- ordered Si₀.₅Ge₀.₅O₂ (Cc, monoclinic), +1.6% biaxial strain in the (001) plane: HSE06+BSE binding energy of the lowest direct exciton 1.407 eV, refractive index at 589 nm with excitons 1.607
- MgHg3S4 (P3m1), +6.75% shear strain between [1-100] and [0001]: PBEsol (remark: without LO-TO splitting) highest zone-center phonon frequency 336 cm-1
- Cd₂Al₂O₅ (R3m, rhombohedral): PBEsol volume 12 Å³/atom
- Ag₃Al₅ (P4mm, tetragonal): r²SCAN phonon-limited resistivity at 300 K 6 μΩ cm
- Ir₄PdPt₃ (I4/mmm, tetragonal), on the lattice of Co4PdPt3: PET-OMat-S (machine-learned potential) (remark: without LO-TO splitting) highest zone-center phonon frequency 277 cm-1
- Y₃Pt₂Ga (P4/mmm, tetragonal): HSE12s bulk modulus 94 GPa
- Ba3Zn2Sb4 (C2/m): HSE06 formation energy -0.9 eV/atom
- OsO2 (P42/mnm): PBEsol volume 11 Å³/atom; vs measured: volume = 10.75 Å³/atom (diffraction)